Computed values

[PBEsol] ZrMoN2 [P-6m2]: ΔEf = -1.07 eV/atom
[PET-OMAD-S (machine-learned potential)] zirconium niobium nitride (ZrNb₇N₈) [C2/m, #12], -1% (010) biaxial strain: strain energy per atom = 2.862 meV per atom, average in-plane stress (tensile positive) = -4.481 GPa
[PBE] YCr₄Mn₄Fe₄ intermetallic [I4/mmm, #139]: ΔEf = 0.08 eV/atom
[PBEsol+D3(BJ)] copper indium gallium oxide (Cu₂InGaO₄) [P2/m, #10], uniaxially strained by -3% along [100]: electron effective mass = 0.48 m_e
[revPBE] rock-salt TaC (remark: without LO-TO splitting): highest phonon wavenumber at q = 0 (without LO–TO splitting) = 533 1/cm
[PET-OMat-S (machine-learned potential)] copper niobium oxide (CuNbO₃) [R3̄c, #167], uniaxially strained by -2.4% along [11̄00]: V/N = 11.4 A^3/atom; vs expt.: unstrained CuNbO3 (C2/m): volume 13.54 Å³/atom (diffraction)
[LDA] CuAlTe2 [Amm2]: electronic DOS in a window of about ±0.2 eV centered on the Fermi energy = 0.233 states/eV per atom, average Fermi velocity = 8.906 10⁵ m/s
[PBEsol] magnesium zinc oxide (MgZnO₂) [P4̄m2, #115], P = 12 GPa: static k value = 6.6
[PBEsol] hafnium tin sulfide (HfSnS₄) [Imma, #74]: ΔEf = -0.95 eV/atom
[PBE+D3(BJ)] Cd1 O6 Si2 Zn1 [R3, #146], +4.5% (0001) biaxial strain (remark: doubtful): mh* (harmonic average over directions) = 2.052 m_e
[rev-vdW-DF2] cadmium selenide (CdSe) [Fm3̄m, #225]: ΔEf = -0.49 eV/atom; vs expt.: CdSe (P63mc): formation enthalpy -144.8 kJ/mol
[PBEsol] tungsten carbide (WC) [P6₃mc, #186]: electronic DOS in a window of about ±0.4 eV centered on the Fermi energy = 0.505 states/eV per atom
[PBE] titanium molybdenum silicide (TiMoSi₂) [Pmm2, #25]: electronic DOS in a window of about ±0.2 eV centered on the Fermi energy = 0.470 states/eV per atom, average Fermi velocity = 5.115 10⁵ m/s
[MACE-MPA-0 (machine-learned potential)] palladium titanium germanide (PdTiGe₂) [Pmm2, #25] (remark: doubtful: it relaxed to a cell whose proportions differ from the given one's by over 8%): compression modulus = 111 GPa
[PBE] zirconium sulfide (Zr₃S₄) [Cmmm, #65], +1.5% (100) biaxial strain: V/N = 20.0 A^3/atom
[LDA] Sb1 Se4 V1 [P6̄m2, #187], +2% (0001) biaxial strain: magnetic moment per atom = 0.14 μ_B/atom
[Stillinger-Weber (force field)] Cd2 S7 Se1 Zn6 [Cm, #8]: wavenumber of the lowest-lying optical phonon at the Brillouin zone centre (negative if imaginary) = 58.77 1/cm
[PBE+U] rutile-type VF₂, ε_biax = +1% in the (001) plane, all other strains zero: wavenumber of the lowest-lying optical phonon at the Brillouin zone centre (negative if imaginary) = 80.51 1/cm
[r2SCAN] indium gallium aluminum phosphide (InGa₃AlP₅) [R3m, #160], +0.75% (0001) biaxial strain: a-axis lattice constant = 3.949 Å, unit cell dimension c = 48.02 Å, ρ = 3.886 g/cc, mean nearest-neighbor separation = 2.379 Å, shortest bond length from P to its first coordination sphere = 2.354 Å, first-shell P bond distance (max.) = 2.548 Å
[LDA] C1 N2 Nb2 W1 [Ima2, #46] (remark: doubtful: it includes the strain energy of another functional's geometry): ΔEf = -1.03 eV/atom
[MACE-MPA-0 (machine-learned potential)] bcc Fe: V/N = 11.9 A^3/atom; vs expt.: volume 11.84 Å³/atom (diffraction)
[PBEsol] lead zirconium titanium oxide (Pb₂ZrTiO₆) [P4mm, #99], uniaxially strained by -2% along [110]: a-axis lattice constant = 3.954 Å, unit cell dimension c = 8.571 Å, ρ = 8.052 g/cc, mean nearest-neighbor separation = 2.057 Å, shortest bond length from Ti to its first coordination sphere = 1.770 Å, first-shell Ti bond distance (max.) = 1.770 Å
[PBEsol] Be₃MnAu₃Ag intermetallic [R3, #146]: electronic DOS in a window of about ±0.4 eV centered on the Fermi energy = 0.297 states/eV per atom, largest local magnetic moment (spin contribution) = 3.698 μB
[SevenNet-0 (machine-learned potential)] Hf1 O8 Si1 Sn2 [P3m1, #156]: V/N = 26.2 A^3/atom
[HSE03] C1 O4 Ti1 [P6₃mc, #186]: calculated minimum vertical band gap = 4.918 eV
[r2SCAN] tantalum niobium phosphide (TaNbP₂) [Pmm2, #25], -1% (010) biaxial strain: first-shell Nb bond distance (max.) = 2.533 Å, perpendicular strain ε⊥ along the (010) normal = 0.822 %
[PBEsol] cubic CaZrO₃ [Pm3̄m, #221], P = 3 GPa: wavenumber of the lowest-lying optical phonon at the Brillouin zone centre (negative if imaginary) = -184.2 1/cm
[SevenNet-0 (machine-learned potential)] manganese ruthenium palladium nitride (Mn₆RuPdN₂) [P4/mmm, #123], -0.75% (001) biaxial strain: V/N = 11.1 A^3/atom
[PET-MAD-S 1.6 (machine-learned potential)] Ge5 Si1 V1 W2 [Cm, #8]: ΔEf = 0.00 eV/atom
[PBEsol] MnFe₂Ni₅ intermetallic [C222, #21], +2% (001) biaxial strain: first-shell Mn bond distance (max.) = 2.573 Å, perpendicular strain ε⊥ along the (001) normal = -1.186 %
[B3LYP] zirconium titanium oxide (ZrTiO₄) [Cmmm, #65]: calculated VBM–CBM gap = 3.89 eV; vs expt.: ZrTiO4 (alloy, Pbcn): band gap 3.65 eV (diffuse reflectance at room temperature)
[PBE+D3(BJ)] indium gallium sulfide (InGaS₂) [P6̄m2, #187], lattice fixed to that of InGaSe₂: compression modulus = 12 GPa